First-principles data

CoCu3C6N6 in P-31m by r2SCAN (remark: doubtful: two programs disagree under PBEsol) → lattice constant a 6.457 angstrom, c-axis lattice parameter 7.038 angstrom, average distance from the Cu site to its 2 nearest neighbors 1.800 angstrom; vs experimental value: a = 6.909, c = 6.708 Å (trigonal Ag3[Co(CN)6] type, 300 K, synchrotron powder XRD)